Computed values

Task: estimate the LAK result for the strontium indium tantalum oxide Sr₂InTaO₆ (P2₁/c) (remark: doubtful: it includes the strain energy of another functional's geometry).
Answer: ΔE (vs. C2/m phase) -4.87 meV/atom

Task: estimate the DFT (PBE) result for MoAl5 (P6322).
Answer: theoretical band-gap energy 0.00 eV

Task: estimate the MACE-MPA-0 (machine-learned potential) result for the lead strontium zirconium oxide PbSrZr₂O₆ (P4/mmm).
Answer: ΔE (vs. Amm2 phase) 28.09 meV/atom

Task: estimate the DFT (LDA) result for Ge1 Se1 Te1 Zn1 (P6̄m2).
Answer: average volume per atom 27.9 Å3/atom

Q: What does DFT (r2SCAN) give for the indium yttrium scandium nitride In₄YSc₃N₈ (P3m1) ((112̄0) in-plane biaxial strain of -2%)?
A: The a is 3.571 Å, the c is 21.47 Å, the density is 5.453 g cm⁻³, the nearest-neighbor distance averaged over all atoms is 2.128 Å, the shortest Y nearest-neighbour distance is 2.177 Å and the distance from Y to its farthest first-shell neighbor is 2.319 Å.

Q: What does DFT (PBEsol) give for the hafnium molybdenum nitride HfMoN₂ (P6̄m2)?
A: The average volume per atom is 10.6 Å3/atom.

Task: estimate the DFT (PBEsol) result for the hafnium zirconium niobium oxide Hf₂ZrNbO₈ (Pmm2).
Answer: a 3.556 Å, b lattice parameter 3.556 Å, c 10.19 Å, density 8.622 g cm⁻³, nearest-neighbor distance averaged over all atoms 2.057 Å and shortest Zr nearest-neighbour distance 2.070 Å

Q: What does DFT (LDA) give for the chromium selenide Cr₂Se₃ (R3̄) (remark: doubtful)?
A: The DOS within ~0.2 eV of E_F is 0.220 states/eV per atom.

Q: What does WC give for the lanthanum indium nitride LaInN₂ (P4/mmm)?
A: The DOS within ~0.2 eV of E_F is 0.349 states/eV per atom and the mean Fermi velocity ⟨v_F⟩ is 2.978 10⁵ m/s.

Q: What does DFT (PBEsol) give for orthorhombic NiGe (Pnma) ((001) in-plane biaxial strain of -0.8%)?
A: The DOS within ~0.2 eV of E_F is 0.299 states/eV per atom.

Q: What does SevenNet-l3i5 (machine-learned potential) give for CdMgV4O8 (F-43m)?
A: The lowest zone-centre optic mode frequency (negative when imaginary) is -134.8 1/cm.

Task: estimate the DFT (PBEsol) result for the lead titanium tin oxide Pb₂TiSnO₆ (Pmm2).
Answer: lowest zone-centre optic mode frequency (negative when imaginary) -35.04 1/cm

Task: estimate the EAM (force field) result for Ta₂WCo₉ intermetallic (R3m) (-0.75% strain applied along the [112̄0] axis).
Answer: average volume per atom 12.2 Å3/atom

Q: What does revPBE give for SrAg2Sn2 (I4/mmm)?
A: The DOS within ~0.2 eV of E_F is 0.365 states/eV per atom.

Q: What does DFT (PBEsol) give for the cadmium rhodium germanide CdRhGe₃ (I4mm)?
A: The average volume per atom is 18.2 Å3/atom.

Q: What does DFT (PBEsol) give for Co3 Ge2 Si1 Ti3 (P6̄) ((0001) in-plane biaxial strain of -1%)?
A: The average volume per atom is 12.9 Å3/atom.

Task: estimate the DFT (PBE) result for ordered SnS₀.₅Se₁.₅ (C2).
Answer: theoretical band-gap energy 1.24 eV

In experiments on GaAl2N3 (alloy, P63mc), the band gap is 4.87 eV (film, optical transmittance and reflectance).
Q: What does PBE+D3(BJ) give for the gallium aluminum nitride GaAl₂N₃ (Immm) ((001) in-plane biaxial strain of +2%)?
A: The theoretical band-gap energy is 2.23 eV.

Experimentally, AlCu (C2/m) at ambient pressure has a volume of 14.03 Å³/atom (diffraction).
Task: estimate the DFT (r2SCAN) result for AlCu intermetallic (Pm3̄m) (under an applied pressure of 2 GPa).
Answer: average volume per atom 12.7 Å3/atom

Q: What does DFT (PBEsol) give for Ti₂CoCu intermetallic (P4/mmm)?
A: The average volume per atom is 13.3 Å3/atom.

Experiment gives unstrained La2 Mn2 O3 Se2 (I4/mmm) c = 18.85 Å (powder, 295 K, combined X-ray and neutron Rietveld refinement).
Q: What does DFT (r2SCAN) give for La2 Mn2 O3 Se2 (I4/mmm) (-3% strain applied along the [100] axis)?
A: The c is 19.39 Å, the density is 6.147 g cm⁻³, the nearest-neighbor distance averaged over all atoms is 2.333 Å, the shortest Mn nearest-neighbour distance is 1.993 Å, the distance from Mn to its farthest first-shell neighbor is 2.075 Å and the mean ε_trans is 1.100 %.

Q: What does DFT (LDA) give for ordered In₁.₅Ga₀.₅O₃ (R3) (applied [112̄0]–[0001] shear of +1.5%) (remark: doubtful)?
A: The orientationally averaged effective hole mass (harmonic average) is 1.602 mₑ.

Task: estimate the DFT (PBE) result for Rb₄MnBi₂ intermetallic (C222₁).
Answer: average volume per atom 48.4 Å3/atom

Q: What does DFT (PBE) give for IrCo (Pm) (-3% biaxial strain in the (010) plane)?
A: The DOS within ~0.2 eV of E_F is 1.278 states/eV per atom, the spin polarization around the Fermi energy is -12.81 %, the maximum site-projected spin moment is 1.563 Bohr magnetons, the E_strain is 41.12 meV/atom and the mean in-plane stress σ_∥ (positive = tensile) is -17.80 GPa.

As measured, TiO2 (phase not stated) has a band gap of 3.2 eV (pure).
Q: What does SCAN give for fluorite TiO₂?
A: The theoretical band-gap energy is 1.52 eV.

Task: estimate the rev-vdW-DF2 result for Hg6 S1 Se2 Te3 (P3m1).
Answer: enthalpy of formation -0.10 eV per atom

Task: estimate the DFT (PBE) result for B1 C3 Co1 Sc3 (Cm) (+0.75% strain applied along the [100] axis).
Answer: a 13.10 Å, b lattice parameter 3.395 Å, c 4.434 Å, density 4.303 g cm⁻³, nearest-neighbor distance averaged over all atoms 1.882 Å and shortest Co nearest-neighbour distance 2.090 Å

Q: What does PBE+D3(BJ) give for ordered AlSe₀.₅S₀.₅ (P6̄m2)?
A: The average volume per atom is 23.0 Å3/atom.

Task: estimate the EAM (force field) result for Fe4Pt3Pd (Cmmm) (+0.5% biaxial strain in the (010) plane).
Answer: E_strain 0.580 meV/atom and mean in-plane stress σ_∥ (positive = tensile) 1.439 GPa

When SiC (R3m) is measured, the formation enthalpy is -65.6 kJ/mol, or -0.34 eV/atom (15R, 298 K).
Task: estimate the PW91 result for 15R-SiC (remark: doubtful: it includes the strain energy of another functional's geometry).
Answer: enthalpy of formation -0.28 eV per atom

Task: estimate the PBE+D3(BJ) result for ordered W₀.₅Mo₀.₅S₂ (P6̄m2) (+2% strain applied along the [112̄0] axis).
Answer: orientationally averaged effective hole mass (harmonic average) 0.640 mₑ, E_strain 4.537 meV/atom and stress along the uniaxial loading direction (positive for tension) 4.230 GPa

Q: What does DFT (PBE) give for Mn₃NiCu₂Al₆ intermetallic (P2/m) (under an applied pressure of 3 GPa)?
A: The magnetization M is 0.50 Bohr magnetons per atom.